DFT results

HISS predicts that the (110) surface of SrHN (space group I4mm) (7.9 Å film) (remark: doubtful: it includes the strain energy of another functional's geometry) has a surface energy of 0.2 J/m^2. TM predicts that the (001) surface of Cs2ZrCl4Br2 (space group C2/m) (12.2 Å thick layer) has an ionization potential of 6.5 eV. r²SCAN gives a Mo-on-Ga substitution in ZB gallium(III) arsenide (1/16 substitution) a lattice parameter a of 5.675 Å, an avg. dopant–NN distance (4 neighbors) of 2.448 Å and a relative change in mean atomic volume of 0.414 %. HSE06 gives the (001) surface of BaSe3 (space group Cmcm) (8.8 Å film) a theoretical band-gap energy of 1.5 eV. Experiment gives bulk BaSe3 (P-421m) a band gap of 1.6 eV (powder, optical absorption edge). GGA-PBEsol predicts that a Ga-on-Sn substitution (14-fold site) in Nb4Sn3 (space group I4/mmm) (1/15 substitution) has a density of electronic states g(E) within roughly 0.4 eV on either side of the Fermi level of 0.567 states/eV per atom. r2SCAN-L predicts that a Pd-on-Au substitution in MgAuCu2 (space group I4/mmm) (dopant: Pd, 20%) has a density of electronic states g(E) within roughly 0.4 eV on either side of the Fermi level of 0.299 states/eV per atom. HSE06 gives a neutral P vacancy in KNa2PO3S (space group Cm) (32-atom cell) a mean outward displacement of first-shell atoms from the defect site of -0.074 Å and a maximum displacement of a host atom from its unrelaxed position of 1.954 Å. r2SCAN+D3(BJ) gives the (10-10) surface of YRh2Sn (space group P63/mmc) (7.7 Å thick layer) a density of electronic states g(E) within roughly 0.2 eV on either side of the Fermi level of 0.751 states/eV per atom. r²SCAN gives a neutral Ga-on-Ag antisite defect in AgZn2GaO4 (space group I-42m) (periodic cell with 32 atoms) a mean outward displacement of first-shell atoms from the defect site of -0.321 Å and a maximum displacement of a host atom from its unrelaxed position of 0.328 Å. r²SCAN predicts that the (110) surface of HfPdAgIn (space group F-43m) (7.0 Å thick layer) has a work function φ of 4.4 eV. r²SCAN gives FeCu2Al4 (space group I4/mmm) a ΔHf of -0.2 eV per atom. HISS gives the (100) surface of RhAsS (space group Pmn21) (9.1 Å film) (remark: doubtful: it includes the strain energy of another functional's geometry) a surface energy of 1.7 J/m^2.